DD-r²SCANH run on C₂H₁₂N₁₂O₄ (C2/c), at 2 GPa finished: calculated smallest direct gap = 4.798 eV
RS-DDH run on HgPbZn₂S₃Se (Cm) finished: calculated smallest direct gap = 2.213 eV
r2SCAN run on MgPb3Se2Te2 (Cmmm) finished: calculated smallest direct gap = 0.650 eV
HSE06 run on ordered K₂CuP₀.₅Sb₀.₅ (Amm2) finished: calculated smallest direct gap = 1.961 eV
HSE12s run on LiTiPtGa (F4̄3m) finished: calculated smallest direct gap = 2.165 eV, hole mass (harmonic mean over directions) = 0.820 m_e, median energy of the optical transitions = 3.390 eV
LAK run on C7H8N4Te (P21), -2% biaxial strain in the (010) plane finished: calculated smallest direct gap = 1.865 eV
evGW@r²SCAN run on Li2TiF6 (P42/mnm), at 6 GPa (remark: doubtful: differences from other cells or methods may come from unequal k-meshes, smearings or other settings) finished: calculated smallest direct gap = 11.16 eV
r2SCAN run on ordered Sn₀.₁Ge₀.₃Si₀.₆ (Imm2) finished: calculated smallest direct gap = 0.262 eV
LDA run on WSe₂ (P6̄m2), -3% biaxial strain in the (0001) plane finished: calculated smallest direct gap = 1.857 eV [measured: unstrained WSe2 (2H, P63/mmc): smallest direct gap 1.78 eV (single crystal, 117 K, A exciton series limit, n = 2 to 5, thickness above 200 nm, exciton absorption series)]
r2SCAN run on Li₂ZnBr₂I₂ (P1) finished: calculated smallest direct gap = 4.019 eV
HSE06 run on InSe (I4/mmm), -2% biaxial strain in the (110) plane (remark: doubtful) finished: calculated smallest direct gap = 1.633 eV [measured: unstrained InSe (rhombohedral, R3m): smallest direct gap 1.35 eV]
rVV10 run on CSe₂ (Cmce), at 1.5 GPa finished: calculated smallest direct gap = 1.417 eV
MN12-SX run on C₄₀H₂₄S₂ (P1̄), at 1 GPa finished: calculated smallest direct gap = 1.119 eV [measured: C40H24S2 (P-1): optical gap 1.81 eV (film, UV-vis absorption onset)]
HSE06 run on Ca₂TeSe₂ (I4/mmm) finished: calculated smallest direct gap = 1.730 eV, median energy of the optical transitions = 4.748 eV
r2SCAN run on Ag2CdSiS2Se2 (C2), +1.6% uniaxial strain along [010] finished: calculated smallest direct gap = 1.183 eV
MN15 run on MgZn₅Te₆ (P3m1) finished: calculated smallest direct gap = 3.286 eV
HSE06+D3(BJ) run on C₉H₉ClN₂O₂ (P1̄), +1.6% biaxial strain in the (001) plane finished: calculated smallest direct gap = 3.560 eV, hole mass (harmonic mean over directions) = 2.907 m_e, energy relative to the unstrained cell = 0.252 meV/atom, mean in-plane stress, positive in tension = 0.202 GPa
SOGGA run on LiFeO3 (R-3) finished: calculated smallest direct gap = 0.962 eV
EV93 run on Ga₂O₃ (Pnma), +2.25% uniaxial strain along [100] finished: calculated smallest direct gap = 2.072 eV [measured: unstrained Ga2O3 (β, monoclinic, C2/m): smallest direct gap 4.76 eV]
HISS run on B1 PbTe, +2.4% shear strain between [110] and [001] finished: calculated smallest direct gap = 1.252 eV, energy relative to the unstrained cell = 1.049 meV/atom, shear stress = 0.410 GPa [measured: unstrained PbTe (rocksalt, Fm-3m): smallest direct gap 0.32 eV (300 K)]
revPBE0 run on ordered Hg₀.₃₇₅Zn₀.₆₂₅S₀.₇₅Te₀.₂₅ (P3m1), -1% uniaxial strain along [0001] finished: calculated smallest direct gap = 1.364 eV, energy relative to the unstrained cell = 0.688 meV/atom, uniaxial stress, positive in tension = -0.894 GPa
HSE06 run on Li4Tl2Al2Se3S5 (P1) finished: calculated smallest direct gap = 2.715 eV
DD-r²SCANH run on C₃H₆N₆O₅ (P2₁/c) finished: calculated smallest direct gap = 4.945 eV
HSE06 run on SiO₂ (P1) finished: calculated smallest direct gap = 7.500 eV [measured: SiO2 (P42/mnm): optical gap 8.75 eV (single crystal, 290 K, optical absorption threshold)]
r2SCAN run on SrZrO₃ (Cmcm), at 2.5 GPa finished: calculated smallest direct gap = 4.130 eV
HSEsol run on InB₃N₂P₂ (Pmm2), +3% biaxial strain in the (010) plane, other dimensions held finished: calculated smallest direct gap = 0.799 eV, median energy of the optical transitions = 2.717 eV
B3PW91 run on Cu2CdSnSeS3 (P1) finished: calculated smallest direct gap = 1.219 eV
HSE06 run on Ba₄SnF₁₀ (I4/m) finished: calculated smallest direct gap = 6.207 eV
QSGW run on PbGe₃Te₄ (R3m) finished: calculated smallest direct gap = 1.102 eV, median energy of the optical transitions = 2.507 eV
HSE06 run on ordered ZnSe₀.₂Te₀.₈ (Cm) finished: calculated smallest direct gap = 2.116 eV
GW (G0W0@r²SCAN) run on Ba2Mg3Sb2O2 (I4/mmm) finished: calculated smallest direct gap = 1.954 eV
M06-SX run on Sc₂H₂FBr₃ (P3m1), +4.5% shear strain between [11-20] and [0001] finished: calculated smallest direct gap = 4.573 eV